MnCo3Fe8O16 (No. 115) by PBE+U -> length of lattice vector a 6.041 Å, c lattice constant 8.549 Å
Hf3TaSe7Te (No. 156), uniaxially strained by -1.5% along [0001] by rVV10 -> length of lattice vector a 3.759 Å, c lattice constant 24.84 Å, density ρ 7.629 g/cm3, average nearest-neighbor distance 2.704 Å, d_min(Se–first shell) 2.669 Å, maximum first-shell Se–neighbour separation r_max 2.698 Å
TiTa2Nb2N5 (R3m), at 4 GPa by DFT-PBE -> length of lattice vector a 3.084 Å, c lattice constant 38.01 Å, density ρ 10.59 g/cm3, average nearest-neighbor distance 2.170 Å, d_min(N–first shell) 2.118 Å, maximum first-shell N–neighbour separation r_max 2.218 Å
V2H (C2/m), +1% biaxial strain in the (001) plane by DFT-PBEsol -> length of lattice vector a 4.424 Å, b 2.948 Å, c lattice constant 4.359 Å, density ρ 6.060 g/cm3, average nearest-neighbor distance 1.775 Å, d_min(V–first shell) 1.775 Å; vs experimental value: V2H (C2/m): a = 4.457, b = 3.002, c = 4.476 Å (powder, 300 K, on the paper's own axes)
Pd2Ge (No. 194) by DFT-PBE -> length of lattice vector a 4.316 Å, c lattice constant 5.699 Å, density ρ 10.31 g/cm3, average nearest-neighbor distance 2.611 Å; vs experimental value: Pd2Ge (Fe2P type, P-62m): density = 10.69 g/cm³ (X-ray density)
RuSn2 (I4/mcm), at 15 GPa by DFT-r2SCAN -> length of lattice vector a 6.203 Å, c lattice constant 5.594 Å, density ρ 10.44 g/cm3, average nearest-neighbor distance 2.715 Å, d_min(Ru–first shell) 2.715 Å, maximum first-shell Ru–neighbour separation r_max 2.797 Å; vs experimental value: RuSn2 (I4/mcm) at ambient pressure: a = 6.389, c = 5.693 Å (diffraction)
wurtzite mercury telluride, input structure: wurtzite (B4) by DFT-PBEsol -> length of lattice vector a 4.602 Å, c lattice constant 7.552 Å, density ρ 7.867 g/cm3, average nearest-neighbor distance 2.821 Å, minimum distance from Hg to any other atom 2.821 Å; vs experimental value: HgTe (F-43m): density = 8.079 g/cm³ (single crystal, 290 K)
IrPd2NiGe2 (P-4m2), -1.6% uniaxial strain along [001] by DFT-PBE -> length of lattice vector a 3.752 Å, c lattice constant 6.327 Å, density ρ 11.36 g/cm3, average nearest-neighbor distance 2.435 Å, d_min(Ge–first shell) 2.430 Å, maximum first-shell Ge–neighbour separation r_max 2.760 Å
Ta2NbCN2 (No. 6), -1.5% biaxial strain parallel to (100) by DFT-PBE -> length of lattice vector a 5.248 Å, b 2.891 Å, c lattice constant 5.220 Å, density ρ 11.84 g/cm3, average nearest-neighbor distance 2.086 Å, d_min(N–first shell) 2.029 Å
Mo4MnFeB4 (No. 83) by DFT-PBEsol -> length of lattice vector a 5.723 Å, c lattice constant 3.139 Å, density ρ 8.687 g/cm3, average nearest-neighbor distance 2.120 Å, d_min(Fe–first shell) 2.308 Å, maximum first-shell Fe–neighbour separation r_max 2.308 Å
Ni3Au4 (No. 8), ferromagnetic by DFT-PBEsol -> length of lattice vector a 9.327 Å, b 2.786 Å, c lattice constant 7.645 Å, density ρ 16.12 g/cm3, average nearest-neighbor distance 2.553 Å, angle between the a and c axes of the conventional cell 90.00 deg
Al2PAs (P3m1), -1.6% uniaxial strain along [0001] by DFT-PBEsol -> length of lattice vector a 3.947 Å, c lattice constant 6.359 Å, density ρ 3.094 g/cm3, average nearest-neighbor distance 2.384 Å, d_min(As–first shell) 2.428 Å, maximum first-shell As–neighbour separation r_max 2.444 Å
VTa2NbC4 (No. 25) by DFT-r2SCAN -> length of lattice vector a 3.125 Å, b 4.404 Å, c lattice constant 6.232 Å, density ρ 10.72 g/cm3, average nearest-neighbor distance 2.180 Å, d_min(C–first shell) 2.162 Å
HfZrTiN3 (No. 156) by DFT-PBEsol -> length of lattice vector a 3.138 Å, c lattice constant 7.636 Å, density ρ 9.173 g/cm3, average nearest-neighbor distance 2.191 Å, d_min(Zr–first shell) 2.246 Å, maximum first-shell Zr–neighbour separation r_max 2.282 Å
Ag2MnCrF7 (No. 74) by PBE+U -> length of lattice vector a 7.600 Å, b 10.77 Å, c lattice constant 7.851 Å
MnCoPt3Ni3 (No. 115), -2.25% biaxial strain parallel to (001) by DFT (LDA) -> length of lattice vector a 3.539 Å, c lattice constant 7.547 Å, density ρ 15.37 g/cm3, average nearest-neighbor distance 2.503 Å, d_min(Co–first shell) 2.503 Å, maximum first-shell Co–neighbour separation r_max 2.646 Å
TiMoCN (No. 156), uniaxially strained by -0.5% along [1-100] by DFT-PBE -> length of lattice vector a 2.925 Å, c lattice constant 11.06 Å, density ρ 6.862 g/cm3, average nearest-neighbor distance 2.157 Å, d_min(Ti–first shell) 2.122 Å, maximum first-shell Ti–neighbour separation r_max 2.231 Å
Mg2Zn2SeTe3 (No. 25) by DFT-PBE -> length of lattice vector a 4.385 Å, b 8.824 Å, c lattice constant 6.241 Å, density ρ 4.408 g/cm3, average nearest-neighbor distance 2.631 Å, d_min(Se–first shell) 2.576 Å
Zr2N2O (No. 1) by DFT-PBE -> length of lattice vector a 5.487 Å, b 5.542 Å, c lattice constant 10.26 Å, density ρ 5.783 g/cm3, average nearest-neighbor distance 2.089 Å, d_min(Zr–first shell) 2.045 Å
AuBiNb2O6 (No. 25), -3% biaxial strain parallel to (100) by DFT-PBEsol -> length of lattice vector a 3.753 Å, b 7.372 Å, c lattice constant 4.512 Å, density ρ 9.149 g/cm3, average nearest-neighbor distance 2.046 Å, d_min(Au–first shell) 2.708 Å
rock-salt niobium carbide, at a pressure of 3 GPa by DFT-PBEsol -> length of lattice vector a 4.430 Å, density ρ 8.018 g/cm3, average nearest-neighbor distance 2.215 Å, d_min(C–first shell) 2.215 Å, maximum first-shell C–neighbour separation r_max 2.215 Å, volume strain ε_V -0.902 %; vs experimental value: NbC (Fm-3m) at ambient pressure: density = 7.8 g/cm³ (298 K); NbC (fcc, Fm-3m) at ambient pressure: a = 4.47 Å (298 K)
rhombohedral BaTiO3 (R3m) by DFT-PBEsol -> length of lattice vector a 5.649 Å, c lattice constant 6.945 Å, density ρ 6.052 g/cm3, average nearest-neighbor distance 2.058 Å, d_min(O–first shell) 1.881 Å, maximum first-shell O–neighbour separation r_max 1.881 Å; vs experimental value: a = 5.656, c = 6.953 Å (diffraction); BaTiO3 (phase not stated): density = 5.9 g/cm³ (described as isotropic)
W3MoO12 (No. 107), uniaxially strained by -1% along [110] by DFT (LDA) -> length of lattice vector a 7.478 Å, c lattice constant 7.790 Å, density ρ 6.401 g/cm3, average nearest-neighbor distance 1.821 Å, d_min(W–first shell) 1.755 Å, maximum first-shell W–neighbour separation r_max 2.123 Å
Janus PtSSe (P3m1), +0.8% biaxial strain in the (0001) plane by PBE+D3(BJ) -> length of lattice vector a 3.707 Å, c lattice constant 4.649 Å, density ρ 9.188 g/cm3, average nearest-neighbor distance 2.457 Å, d_min(Pt–first shell) 2.435 Å, maximum first-shell Pt–neighbour separation r_max 2.501 Å
scandium aluminate (ScAlO3) (No. 12), +1.5% biaxial strain parallel to (001) by DFT-PBEsol -> length of lattice vector a 12.78 Å, b 3.163 Å, c lattice constant 5.796 Å, density ρ 3.477 g/cm3, average nearest-neighbor distance 1.836 Å, d_min(Sc–first shell) 2.037 Å; vs experimental value: unstrained ScAlO3 (perovskite, Pnma): density = 4.28 g/cm³
Ti6Fe7Ga16 (No. 139) by DFT-PBE -> length of lattice vector a 8.503 Å, c lattice constant 11.78 Å
silicon carbide (SiC) (No. 156), +0.75% biaxial strain parallel to (0001) by DFT-PBE -> length of lattice vector a 3.118 Å, c lattice constant 12.64 Å, density ρ 3.129 g/cm3, average nearest-neighbor distance 1.902 Å, d_min(Si–first shell) 1.900 Å, maximum first-shell Si–neighbour separation r_max 1.907 Å; vs experimental value: unstrained SiC (α, P63mc): density = 3.15 g/cm³ (single crystal, whisker)
ErAgOS (I-4m2) by DFT-PBE -> length of lattice vector a 5.176 Å, c lattice constant 10.76 Å, density ρ 7.443 g/cm3, average nearest-neighbor distance 2.478 Å
Sc6GaC2Bi (No. 123) by DFT-PBEsol -> length of lattice vector a 4.475 Å, c lattice constant 8.927 Å, density ρ 5.318 g/cm3, average nearest-neighbor distance 2.413 Å, d_min(Sc–first shell) 2.228 Å, maximum first-shell Sc–neighbour separation r_max 2.240 Å
HfZrC2 (R-3m), +3% biaxial strain in the (0001) plane by DFT-PBE -> length of lattice vector a 3.409 Å, c lattice constant 31.90 Å, density ρ 9.117 g/cm3, average nearest-neighbor distance 2.371 Å, d_min(Zr–first shell) 2.381 Å, maximum first-shell Zr–neighbour separation r_max 2.385 Å
yttrium tantalate (YTaO4) (No. 4), +2% biaxial strain parallel to (001) by DFT-PBEsol -> length of lattice vector a 5.237 Å, b 5.284 Å, c lattice constant 5.255 Å, density ρ 7.710 g/cm3, average nearest-neighbor distance 2.042 Å, d_min(Ta–first shell) 1.961 Å; vs experimental value: unstrained YTaO4 (phase not stated): density = 7.5 g/cm³ (Nb-activated phosphor)
TiZr2Al (No. 166), uniaxially strained by -1.6% along [11-20] by DFT-PBE -> length of lattice vector a 4.868 Å, c lattice constant 11.80 Å, density ρ 5.375 g/cm3, average nearest-neighbor distance 2.946 Å, d_min(Al–first shell) 2.953 Å, maximum first-shell Al–neighbour separation r_max 2.960 Å